Computed values

DFT-LDA predicts that cubic KI (Fm-3m, #225) (remark: without LO-TO splitting) has a highest-frequency Γ mode without LO–TO splitting of 115 1/cm. As measured, KI (Fm-3m) has a highest zone-centre phonon of 101 cm⁻¹ (film, far-infrared transmission). optB88-vdW gives rock-salt KBr (Fm-3m) (remark: without LO-TO splitting) a highest-frequency Γ mode without LO–TO splitting of 122 1/cm. Experiment gives KBr (Fm-3m) a highest zone-centre phonon of 115 cm⁻¹ (film, far-infrared transmission). rev-vdW-DF2 gives tetragonal SrMoO4 (remark: without LO-TO splitting) a highest-frequency Γ mode without LO–TO splitting of 873 1/cm. When SrMoO4 (I41/a) is measured, the highest zone-centre phonon is 888 cm⁻¹ (spontaneous Raman). PET-MAD, harmonic, on a structure that the potential relaxed and DFT didn't gives wurtzite AlN (remark: without LO-TO splitting) a highest-frequency Γ mode without LO–TO splitting of 732 1/cm. When AlN (F-43m) is measured, the highest zone-centre phonon is 646 cm⁻¹ (film, infrared spectroscopic ellipsometry). PBEsol, harmonic, on the crystal relaxed again in that predicts that spinel ZnCr2S4 (Fd-3m) (remark: without LO-TO splitting) has a highest-frequency Γ mode without LO–TO splitting of 381 1/cm. BLYP gives orthorhombic ZrSnS3 (Pnma, #62) (remark: it relaxed far from the starting structure; without LO-TO splitting) a highest-frequency Γ mode without LO–TO splitting of 304 1/cm. In experiments on it, the highest zone-centre phonon is 331.5 cm⁻¹ (single crystal, 5 K, Raman). r2SCAN+D3 gives double perovskite Ba2MgWO6 (remark: without LO-TO splitting) a highest-frequency Γ mode without LO–TO splitting of 819 1/cm. Measurements on it find a highest zone-centre phonon of 812 cm⁻¹ (powder, Raman). PET-OMAD, harmonic, on a structure that the potential relaxed and DFT didn't predicts that 413 MAX phase AlTi4N3 (remark: without LO-TO splitting) has a highest-frequency Γ mode without LO–TO splitting of 621 1/cm. Experimentally, it has a highest zone-centre phonon of 592 cm⁻¹ (300 K, Raman scattering). r2SCAN+D3 predicts that Na2IrO3 (C2/m) (remark: without LO-TO splitting) has a highest-frequency Γ mode without LO–TO splitting of 580 1/cm. r2SCAN+D4 gives CuFeS2 (I-42d) (remark: without LO-TO splitting) a highest-frequency Γ mode without LO–TO splitting of 368 1/cm. r2SCAN+D4 predicts that alpha-CsCl (remark: without LO-TO splitting) has a highest-frequency Γ mode without LO–TO splitting of 98 1/cm. As measured, CsCl (Pm-3m) has a highest zone-centre phonon of 101 cm⁻¹ (film, far-infrared transmission). vdW-DF2 gives diamond-cubic Ge (Fd-3m, #227) (remark: without LO-TO splitting) a highest-frequency Γ mode without LO–TO splitting of 239 1/cm. In the lab, it shows a highest zone-centre phonon of 300.7 cm⁻¹ (diamond, single crystal, 298 K, Raman scattering). revPBE+D3 predicts that monoclinic KPb2Cl5 (P21/c, #14) (remark: it relaxed far from the starting structure; without LO-TO splitting) has a highest-frequency Γ mode without LO–TO splitting of 214 1/cm. PET-OMAD, harmonic, on a structure that the potential relaxed and DFT didn't predicts that cubic BaF2 (Fm-3m) (remark: without LO-TO splitting) has a highest-frequency Γ mode without LO–TO splitting of 236 1/cm. Experimentally, it has a highest zone-centre phonon of 240.9 cm⁻¹ (fluorite, single crystal, 300 K, Raman spectroscopy). PET-OMAD, harmonic, on a structure that the potential relaxed and DFT didn't predicts that B3 AlSb (remark: without LO-TO splitting) has a highest-frequency Γ mode without LO–TO splitting of 309 1/cm. Measurements on it find a highest zone-centre phonon of 319 cm⁻¹ (infrared reststrahlen reflectivity). PET-OMAD, harmonic, on a structure that the potential relaxed and DFT didn't gives SiP2O7 (Pa-3) (remark: without LO-TO splitting) a highest-frequency Γ mode without LO–TO splitting of 1322 1/cm. When it is measured, the highest zone-centre phonon is 1234 cm⁻¹ (cubic, polycrystal, Ag mode, Raman spectroscopy). hybrid DFT (HSE06) gives rhombohedral RbClO3 (R3m, #160) (remark: without LO-TO splitting) a highest-frequency Γ mode without LO–TO splitting of 1002 1/cm. RPBE predicts that tetragonal BiOBr (P4/nmm, #129) (remark: it relaxed far from the starting structure; without LO-TO splitting) has a highest-frequency Γ mode without LO–TO splitting of 460 1/cm. OFR2 gives tetragonal ZrSiS (P4/nmm, #129) (remark: without LO-TO splitting) a highest-frequency Γ mode without LO–TO splitting of 345 1/cm. Experimentally, ZrSiS (P4/nmm) has a highest zone-centre phonon of 347 cm⁻¹ (tetragonal PbFCl-type, single crystal, 300 K, Raman spectroscopy). vdW-DF3-opt2 gives Nb3Br8 (R-3m) (remark: without LO-TO splitting) a highest-frequency Γ mode without LO–TO splitting of 305 1/cm. As measured, Nb3Br8 (R-3m) has a highest zone-centre phonon of 310 cm⁻¹ (300 K, polarized Raman scattering). DFT-LDA gives hexagonal Be (P63/mmc, #194) (remark: without LO-TO splitting) a highest-frequency Γ mode without LO–TO splitting of 715 1/cm. PET-OMat, harmonic, on a structure that the potential relaxed and DFT didn't predicts that monoclinic Ga2S3 (remark: without LO-TO splitting) has a highest-frequency Γ mode without LO–TO splitting of 388 1/cm. Measurements on it find a highest zone-centre phonon of 411 cm⁻¹ (powder, infrared spectroscopy). rVV10 gives Y3Al5O12 garnet (remark: without LO-TO splitting) a highest-frequency Γ mode without LO–TO splitting of 829 1/cm. When it is measured, the highest zone-centre phonon is 857 cm⁻¹ (garnet, powder, 300 K, Raman spectroscopy). PBEsol, harmonic, on the crystal relaxed again in that predicts that chalcopyrite ZnGeP2 (I-42d, #122) (remark: without LO-TO splitting) has a highest-frequency Γ mode without LO–TO splitting of 387 1/cm. In the lab, ZnGeP2 (I-42d) shows a highest zone-centre phonon of 399 cm⁻¹ (optical phonon spectroscopy).